First-principles data

Within AM05, HfTa2 in Fd-3m is found to have an average volume per atom of 19.3 Å^3/atom.
Within GFN1-xTB (tight binding), Ti3SeS2 in P-6m2 (+1% uniaxial strain along [0001], other dimensions held) is found to have a density of states N(E) averaged over approximately E$_F$ ± 0.2 eV of 2.577 states/eV per atom, a strain energy of 1.341 meV atom⁻¹ and a longitudinal stress in uniaxial tension (+) or compression (−) of 1.758 GPa.
In3Ga3Al2As8 in P3m1 (+1.2% biaxial strain in the (0001) plane) was studied in GFN1-xTB (tight binding), where its strain energy equals 2.363 meV atom⁻¹ and its mean in-plane normal stress in the tension-positive convention equals 1.284 GPa.
C1 N1 Nb1 Ti1 in R3m was studied in RPBE, where its density of states N(E) averaged over approximately E$_F$ ± 0.2 eV equals 0.356 states/eV per atom.
InGaZnO4 in R3m was studied in revPBE (remark: doubtful: it includes the strain energy of another functional's geometry), where its heat of formation equals -1.51 eV atom⁻¹.
Within LAK, fluorite-type purple plague ([111] axis strained uniaxially by +1%) is found to have an average volume per atom of 18.4 Å^3/atom. In the lab, unstrained AuAl2 (Fm-3m) shows a volume of 18.00 Å³/atom (diffraction).
Within PET-OMAD-S (machine-learned potential), LiRuZn$_2$ intermetallic in Fm$\bar{3}$m is found to have a softest optical mode frequency at q = 0 (negative if unstable) of 176.4 1/cm.
EuPd$_2$Bi$_2$ intermetallic in P4/nmm was studied in PBE+U, where its magnetization M equals 0.00 μB/atom.
ferroelectric lithium tantalate in R3c (biaxially strained by -3% in the (0001) plane) was studied in HSE06@PBE, where its theoretical smallest valence-to-conduction band gap at the same k-point equals 5.734 eV. In experiments on unstrained LiTaO3 (R3c), the smallest direct gap is 4.9 eV (298 K).
Within PBEsol+D3, the magnesium cadmium zinc oxide Mg$_2$CdZn$_3$O$_6$ in P3m1 ((11$\bar{2}$0) plane strained biaxially by +2%, remaining dimensions unchanged) is found to have a m$_h$* (harmonic average over directions) of 1.115 m₀, a strain energy of 9.319 meV atom⁻¹ and a mean in-plane normal stress in the tension-positive convention of 7.094 GPa.
Al4PAsSb2 in R3m was studied in SevenNet-l3i5 (machine-learned potential), where its elastic tensor component C$_{44}$ equals 23.23 GPa, its ν$_H$ equals 0.304, its empirically estimated Vickers hardness equals 3.863 GPa, its aggregate compressional wave velocity V$_P$ equals 4.990 km/s, its isotropic aggregate V$_S$ equals 2.649 km/s and its θ$_D$^el equals 297.3 K.
Within PBEsol, a two-dimensional crystal of S2 Se2 V1 W1 (remark: doubtful) is found to have an E$_{vac}$ − E$_F$ of 5.76 eV.
Al2 Ga1 Lu4 O12 Sc1 in R3 ([1$\bar{1}$00] axis strained uniaxially by -1.2%) was studied in SevenNet-0 (machine-learned potential), where its average volume per atom equals 11.6 Å^3/atom.
the tungsten niobium oxide WNbO$_4$ in Cmmm was studied in PBEsol, where its calculated density equals 8.344 g/cm³, its mean NN distance equals 1.990 Å, its unit-cell parameter a equals 6.977 Å, its unit cell dimension b equals 7.038 Å, its lattice parameter c equals 2.762 Å and its average nearest-neighbor distance at the 6-coordinate W site equals 2.004 Å.
Within PET-OMat-S (machine-learned potential), MnFe2Al in I4/mmm is found to have an average volume per atom of 11.5 Å^3/atom.
Cd1 Li1 O4 P1 in I$\bar{4}$ (biaxially strained by +1.6% in the (110) plane) was studied in PBE, where its softest optical mode frequency at q = 0 (negative if unstable) equals 130.7 1/cm, its mean clamped-ion dielectric constant equals 2.766 and its n$_∞$ (orientational average) equals 1.663.
Within HSE06@PBE, Br1 F1 K1 Rb1 in Pmmm (under 2 GPa pressure) is found to have a theoretical band gap of 5.98 eV.
Within PBE, TiTa intermetallic in Cmmm ([100] axis strained uniaxially by +2.4%) is found to have a density of states N(E) averaged over approximately E$_F$ ± 0.2 eV of 1.861 states/eV per atom, an average Fermi velocity of 3.419 10⁵ m/s, a strain energy of 2.229 meV atom⁻¹ and a longitudinal stress in uniaxial tension (+) or compression (−) of 1.518 GPa.
W in Im-3m (-0.75% biaxial strain in the (110) plane) was studied in EAM (force field), where its average volume per atom equals 15.3 Å^3/atom. Experiment gives unstrained W (Im-3m) a volume of 15.85 Å³/atom (298 K, diffraction).
trigonal selenium in P3$_1$21 (biaxially strained by +1% in the (0001) plane) was studied in r²SCAN+D3(BJ), where its average volume per atom equals 27.5 Å^3/atom. When unstrained Se (P3121) is measured, the volume is 27.26 Å³/atom (diffraction).
C1 N1 Nb1 Zr1 in P4/mmm (under 12 GPa pressure) was studied in r²SCAN, where its N(E$_F$) equals 0.323 states/eV per atom and its average Fermi velocity equals 8.487 10⁵ m/s.
Within vdW-DF2, NbMoPt$_6$ intermetallic in P$\bar{6}$m2 (at the lattice parameters of NbMoCo$_6$) is found to have a density of states N(E) averaged over approximately E$_F$ ± 0.2 eV of 0.691 states/eV per atom.
Within PBEsol, a sheet of HfSSe (+0.5% biaxial strain in its plane) (remark: without LO-TO splitting) is found to have a maximum zone-center phonon frequency (no LO-TO splitting) of 306 1/cm.
Within r²SCAN, C3 Pb3 Sn2 Ti2 in R3m is found to have a magnetization M of 0.25 μB/atom.